Simulation summary

GGA-PBEsol run on CaF6Mn [R-3, rhombohedral], -3% axial strain in the [0001] direction finished: lowest zone-centre optic mode frequency (negative when imaginary) = 70.78 cm-1
mTASK run on CaO3Pd [R-3, rhombohedral] finished: directional harmonic mean hole mass ⟨1/mh*⟩⁻¹ = 4.244 m₀
HSE run on HfMg2OS3 [Cm, monoclinic] finished: polycrystalline transverse sound velocity = 2.547 km s⁻¹, Debye temperature ΘD from the average sound velocity = 303.9 K
GGA-PBEsol run on Sr4SeS3 [Cmmm] finished: K0 = 51 GPa
AM05 run on CrB-type BNi, -1.5% axial strain in the [010] direction finished: atomic volume = 7.8 A^3/atom [measured: unstrained BNi (Cmcm): volume = 8.02 Å³/atom (diffraction)]
PET-OMAD-S (machine-learned potential) run on SrCu2Al3 [P6/mmm] finished: isotropic shear modulus μ (Hill approximation) = 49.91 GPa, isotropic Young's modulus in the Voigt–Reuss–Hill (VRH) scheme = 122.9 GPa, elastic modulus C11 = 128.5 GPa, elastic modulus C12 = 36.14 GPa, elastic modulus C13 = 52.02 GPa, elastic modulus C33 = 154.3 GPa
r2SCAN+SOC run on Al6FeGa2 [P-62m, hexagonal] finished: theoretical band gap = 0.00 eV
AM05 run on 2H-Si0.5Ge0.5, P = 2 GPa (remark: without LO-TO splitting) finished: maximum zone-center phonon frequency (no LO-TO splitting) = 420 cm-1 [measured: Si0.5Ge0.5 (diamond-type random alloy, Fd-3m): highest zone-centre phonon = 490 cm⁻¹ (film, 300 K, Raman scattering)]
LAK run on AlInO3 [R3m, rhombohedral] (remark: doubtful) finished: directional harmonic mean hole mass ⟨1/mh*⟩⁻¹ = 1.588 m₀
TM run on Cd4Hg2STe5 [P3m1, trigonal], biaxially strained by -2% in the (0001) plane finished: strain energy Es = 5.910 meV/atom, average in-plane stress (σxx + σyy)/2 (tensile > 0) = -1.359 GPa
r²SCAN run on Pb3SSnTe3 [Pmm2, orthorhombic] finished: CBM effective mass = 0.23 m₀
BEEF-vdW run on AgAuIn2 [I4mm, tetragonal] finished: formation energy from the elements = -0.05 eV/atom